According to r2SCANh, Ni3B [Pnma] has an a of 5.090 Å, a cell parameter along the b axis of 6.559 Å and a lattice constant c of 4.336 Å. In experiments on Ni3B (Pnma), a = 5.222, b = 6.617, c = 4.392 Å (293 K, diffraction, on the paper's own axes).
At the r2SCAN+D4 level, AlB2-type B2Tb shows a volume of 12.2 Å^3/atom. As measured, B2Tb (P6/mmm) has a volume of 12.20 Å³/atom (diffraction).